DFT results

We ran revPBE+D3(BJ) on B1 lithium chloride (at 3 GPa) and found that its hole mass (harmonic mean over directions) is 1.211 m_e.
When titanium tungsten silicide (Ti3WSi8) (No. 38) is calculated with r2SCAN meta-GGA, the lattice constant a is 7.132 Å, the lattice constant b is 3.502 Å, the lattice constant c is 13.53 Å, the density is 5.428 g/cm³ and the mean distance to the nearest neighbour is 2.482 Å.
We ran SevenNet-l3i5 (machine-learned potential) on lutetium palladium phosphide (LuPd4P2) (No. 136) and found that its volume is 16.2 Å³ per atom.
We ran DFT (PBE) on hafnium cobalt nickel silicide (HfCoNiSi6) (No. 156) (at 2.5 GPa) and found that its volume is 14.5 Å³ per atom.
As measured, AlBBaF2O3 (P-62c) has an optical gap of 7.52 eV (UV absorption edge). When AlBBaF2O3 (No. 190) is calculated with revPBE, the calculated band gap is 6.71 eV.
When In6N5P (No. 156) is calculated with PBE+D3(BJ), the volume is 17.4 Å³ per atom.
We ran DFT (PBEsol) on tantalum vanadium nitride (TaVN2) (No. 187) (-1% biaxial strain in the (0001) plane) and found that its density of states within about 0.2 eV of the Fermi level is 0.081 states/eV per atom, its energy relative to the unstrained cell is 5.010 meV/atom and its mean in-plane stress, positive in tension is -8.251 GPa.
When Ca2FeNbO6 (P4/mmm) is calculated with WC, the calculated band gap is 0.00 eV.
We ran r2SCAN meta-GGA on Ba3ZrTi2O9 (P4/mmm) (+4.5% shear strain between [110] and [001]) and found that its calculated band gap is 2.13 eV.
We ran PBE+D3(BJ) on 2H-SSeW (No. 186) and found that its density is 8.793 g/cm³ and its mean distance to the nearest neighbour is 2.452 Å.
When hexagonal close-packed lutetium is calculated with r2SCAN meta-GGA, the density of states within about 0.2 eV of the Fermi level is 1.665 states/eV per atom and the mean Fermi velocity is 3.049 10⁵ m/s.
We ran DFT (PBE) on L12 Au3Pd and found that its density is 16.60 g/cm³, its mean distance to the nearest neighbour is 2.911 Å, its lattice constant a is 4.117 Å and its mean distance from the Au site to its 12 nearest neighbours is 2.911 Å.
When FeIP (No. 31) (on the lattice of FeAsI) is calculated with DFT (PBEsol), the mean distance to the nearest neighbour is 2.389 Å and the mean distance from the P site to its 3 nearest neighbours is 2.285 Å.
When ordered Ga0.5Al0.5P0.5Sb0.5 (No. 25) (-1% biaxial strain in the (010) plane) is calculated with DFT (PBEsol), the calculated smallest direct gap is 0.342 eV.
We ran DFT (PBEsol) on ordered Sn0.5Si0.5C (No. 115) (remark: without LO-TO splitting) and found that its highest zone-center phonon frequency is 706 cm⁻¹.
When tin tungsten oxide (SnWO5) (No. 31) (at 9 GPa) is calculated with SevenNet-l3i5 (machine-learned potential), the volume is 13.9 Å³ per atom.